Computed values

ZrS3 (space group P21/m) by DD-r2SCANH -> theoretical widest gap near the Fermi level 2.236 eV, theoretical gap between filled and empty levels 2.236 eV; vs experiment: band gap 2.0 eV (roughly, at an unstated temperature)
Pd6Si4Sr (space group No. 187), neutral point defect Si_Pd (11-fold site), 33 atoms per supercell by HSEsol -> density of states within about 0.4 eV of the Fermi level 0.317 states/eV per atom
CoMnO4 (space group No. 12), point defect Fe_Mn, on 1 of 6 sublattice sites by r2SCAN -> net spin moment of the cell 23 μB, largest spin moment on one atom 2.667 μB
potassium azide (space group No. 166), (11-20) facet, 6.2 Å thick by optB88-vdW -> electron affinity 0.8 eV
Ge2S5Se5Sn3 (space group No. 8), free-standing 2D crystal, number of layers: 2 by SevenNet-l3i5+D3(BJ) (machine-learned potential) -> cleavage energy 0.3 J/m²
Zr2Ni2Au (space group P4/mbm) by EAM (force field) (remark: doubtful: it relaxed to a cell whose proportions differ from the given one's by over 8%) -> lowest optical phonon at the zone centre (negative if imaginary) 57.64 cm⁻¹
Pd2RhV2 (space group No. 139), (101) facet, 8.0 Å thick by vdW-DF-cx (remark: doubtful: it includes the strain energy of another functional's geometry) -> surface energy 2.9 J/m²
CaLaSr2Te4 (space group No. 10) by HSE06 -> theoretical band gap 0.0 eV
Ca4SnZn3 (space group No. 166), (10-10) facet, 7.5 Å thick by HISS (remark: doubtful: it includes the strain energy of another functional's geometry) -> surface energy 0.8 J/m²
InNa5O4 (space group No. 59), (001) facet, 10.9 Å thick by PBEsol -> electron affinity 3.2 eV
S8Sn3Ti (space group No. 166), neutral point defect Ti_i, 24 atoms per supercell by HSEsol (remark: doubtful) -> net spin moment of the cell 0.239 μB, largest spin moment on one atom 0.053 μB
LiPF6 (space group Fm-3m), (001) surface, 14.6 Å film by PBEsol -> ionization energy 9.7 eV
Mo2Ta3 (space group No. 123), neutral point defect O_i, 40 atoms per supercell by PBEsol -> density of states within about 0.4 eV of the Fermi level 0.742 states/eV per atom
Mn2RuSn (space group No. 216), (110) facet, 6.4 Å thick by PBEsol -> surface energy 2.0 J/m²
Mg6IrBi2 (space group P31m), Mn substituting for Ir, 1 in 6 by r2SCAN -> lattice constant a 8.039 Å, lattice constant c 3.691 Å, mean distance from the doped site to its 9 nearest neighbours 2.839 Å, change in volume per atom 0.479 %
Ga2STe (space group No. 8), neutral point defect Ga_S (site 3 of 3), 36 atoms per supercell by r2SCAN+D3(BJ) -> mean outward shift of the defect site's first shell of neighbours 0.021 Å, largest shift of a host atom 0.301 Å
Mo3Ta2 (space group No. 166) by EAM (force field) -> elastic constant C44 93.62 GPa, Poisson's ratio (Hill average) 0.314, longitudinal speed of sound in a polycrystal 5.260 km/s, transverse speed of sound in a polycrystal 2.739 km/s, elastic Debye temperature 358.4 K
Ir3Ni (space group No. 187), neutral point defect V_Ir (next to 12 Ir), Ir-rich environment, 36 atoms per supercell by r2SCAN -> formation energy 0.9 eV
SnO (space group P212121), (010) surface, 8.2 Å film by r2SCAN -> theoretical smallest direct gap 1.934 eV; vs experiment: bulk SnO (P4/nmm): smallest direct gap 2.5 eV
indium orthovanadate-V, point defect P_O (2-fold site), dopant: P, 12.5% by PBEsol+DMFT -> largest lasting moment of a d shell in the paramagnet 1.050 μB, largest instantaneous moment of a d shell 1.681 μB
BaGe7P12 (space group R-3), Pb substituting for P (site 1 of 2), 1 in 24 by HSE06 -> theoretical widest gap near the Fermi level 1.272 eV, theoretical gap between filled and empty levels 0.000 eV; vs experiment: undoped BaGe7P12 (R-3): band gap 1.6 eV (powder, diffuse reflectance)
indium sesquitelluride (space group No. 167), (0001) facet, 13.3 Å thick by r2SCAN (remark: doubtful) -> work function 5.7 eV
BeCN2 (space group No. 119), (100) facet, 11.8 Å thick by HSE06 -> theoretical smallest direct gap 5.515 eV
Co2LaRu (space group No. 160), (11-20) facet, 8.3 Å thick by HSE06 (remark: doubtful: it includes the strain energy of another functional's geometry) -> surface energy 1.3 J/m²
Ge2O8SiSn (space group No. 44) by PBEsol -> static dielectric constant 15
Sn6SiO8 (space group I-4m2), Na substituting for Sn, 1 in 12 by PBEsol -> substitution energy -0.2 eV
MgO6W2 (space group No. 31), point defect Sr_Mg, on 1 of 4 sublattice sites by OFR2 -> density of states within about 0.4 eV of the Fermi level 0.281 states/eV per atom
Nb4RhPt3 (space group P4/mmm) by PET-OMAD-S (machine-learned potential) (remark: without LO-TO splitting) -> highest zone-center phonon 225 cm⁻¹
CaPd9Zr2 (space group No. 123) by optPBE-vdW -> density of states within about 0.4 eV of the Fermi level 0.420 states/eV per atom
PtTi (space group No. 62), (001) facet, 8.2 Å thick by TM -> density of states within about 0.2 eV of the Fermi level 0.909 states/eV per atom
BaGa2Ir (space group No. 194) by r2SCAN -> density of states within about 0.4 eV of the Fermi level 0.643 states/eV per atom
AlCrFeHf (space group No. 216), (110) facet, 6.5 Å thick by LDA (remark: doubtful: it includes the strain energy of another functional's geometry) -> surface energy 2.7 J/m²